[r²SCAN] Ce₁₁BiO₂₄ (P3̄m1): crystal density = 7.34 g/cm³, E_compound − E_competing phases = 27 meV atom⁻¹, cohesion energy = 6.64 eV per atom
[r2SCAN+U] Ga2Mo3O12 (Pbcn): mean atomic volume = 15.9 A^3/atom
[r²SCAN] NaSbS₂ (P1): total magnetic moment per atom = 0.00 μ_B/atom
[r²SCAN] TiMo₂B₂ (P4/mbm): mean atomic volume = 11.2 A^3/atom
[r²SCAN] Zr₆RuO (P1̄): mean atomic volume = 19.2 A^3/atom
[r²SCAN] Ag4AuRu3(SO4)8 (C2/m): crystal density = 4.51 g/cm³, E_compound − E_competing phases = 28 meV atom⁻¹, cohesion energy = 4.18 eV per atom
[HSE] CsCuMoTe₄ (I4̄), temperature: 300: HSE06 κ_ph(300 K) along the crystallographic c axis from the Peierls–Boltzmann equation = 1.01 W/m-K
[r2SCAN+rVV10] La₂₇BiAs₂₆ (Pm3̄m): crystal density = 6.96 g/cm³, E_compound − E_competing phases = 384 meV atom⁻¹, cohesion energy = 5.07 eV per atom, DOS at E_F = 0.28 per eV per atom
[r2SCAN+rVV10] TeO₂ (Ia3̄): crystal density = 5.76 g/cm³, E_compound − E_competing phases = 71 meV atom⁻¹, cohesion energy = 3.77 eV per atom; vs experiment: TeO2 (P41212): cohesive energy 241.8 kcal/mol; TeO2 (paratellurite, P41212): density 5.9 g/cm³ (single crystal, 293 K)
[r²SCAN] Ta₃SnC₂S₂ (R3̄m): formation energy = -0.79 eV per atom
[r²SCAN] Gd₈RuTa₇O₃₂ (C2): formation energy = -3.35 eV per atom
[r²SCAN] pyrochlore Lu2Ge2O7 (Fd-3m), (211) surface, atoms: as cut, against: GaAs: ionization energy (IE) calculated with a semilocal XC functional = 6.15 eV, depth of the conduction band minimum below the vacuum level in semilocal DFT = 2.13 eV, conduction band offset relative to GaAs (semilocal DFT) = 2.02 eV, hole injection barrier from GaAs without a hybrid functional = 1.03 eV, limiting barrier height for carriers from GaAs without a hybrid functional = 1.03 eV
[r²SCAN] KSrCaNF₂ (P3̄m1): crystal density = 3.45 g/cm³, cohesion energy = 4.28 eV per atom
[HSE] IrOsSbTeSeS (Pca2₁): theoretical band gap = 1.08 eV
[r2SCAN+rVV10] TlZn₈Te₆Se₃ (P1): crystal density = 5.88 g/cm³, E_compound − E_competing phases = 65 meV atom⁻¹, cohesion energy = 2.70 eV per atom
[r2SCAN+rVV10] Zn₄HfS₆ (P2/m): crystal density = 4.58 g/cm³, E_compound − E_competing phases = 84 meV atom⁻¹, cohesion energy = 4.01 eV per atom
[r²SCAN] LiYO₂ (Pnma): formation energy = -3.17 eV per atom
[r2SCAN+rVV10] CsGaCl4 (Pnma): shear modulus = 4 GPa, E = 11 GPa
[HSE] BaCdO₂ (P3₁21): theoretical smallest direct gap = 2.99 eV
[r2SCANh] rhombohedral BiAlO₃: theoretical smallest direct gap = 4.21 eV, crystal density = 8.53 g/cm³, E_compound − E_competing phases = 59 meV atom⁻¹; vs experiment: density 8.201 g/cm³ (perovskite, from unit-cell volume)
[r²SCAN] Ti2TaSn2C2 (R-3m): crystal density = 8.47 g/cm³, E_compound − E_competing phases = 64 meV atom⁻¹, cohesion energy = 6.21 eV per atom, DOS at E_F = 0.33 per eV per atom
[r²SCAN] CuSi₄P₃ (Cm): theoretical band gap = 0.40 eV
[r2SCAN+rVV10] Hf16Ta2CdGa4C12Bi4 (P2/m): mean atomic volume = 17.0 A^3/atom
[HSE] Cd₂P₃Cl (C2/c): theoretical band gap = 1.91 eV; vs experiment: band gap 1.87 eV (powder)
[HSE] Mg5Bi2Te2 (P-4m2): theoretical band gap = 1.29 eV
[r²SCAN] Ti₇Pt₈AlSi₈ (F4̄3m): Wulff-averaged surface energy = 1.82 J/m², flatness of the equilibrium crystal habit = 1, Wulff shape elongation = 1, Wadell sphericity of the Wulff polyhedron = 0.92, 5 nm particle formation energy = -0.749 eV per atom
[r²SCAN] Be₂TiN₂ (P3̄m1), no spin: formation energy = -1.23 eV per atom
[r2SCAN+rVV10] Tl₄Au₆Se₅ (P31m): crystal density = 9.68 g/cm³, E_compound − E_competing phases = 67 meV atom⁻¹, cohesion energy = 3.22 eV per atom
[HSE06+D3] Mo₂O₅(SO₄) (P1̄): total magnetic moment per atom = 0.00 μ_B/atom
[r2SCAN+rVV10] MgCoSc₂SbI₄ (P3m1): mean atomic volume = 29.6 A^3/atom
[r2SCAN+U] Ni₁₅VSi₈O₃₂ (R3̄m): total magnetic moment per atom = 0.00 μ_B/atom
[r2SCAN+rVV10] Bi2S3 (R-3m): mean atomic volume = 26.2 A^3/atom; vs experiment: Bi2S3 (Pnma): volume 25.36 Å³/atom (diffraction)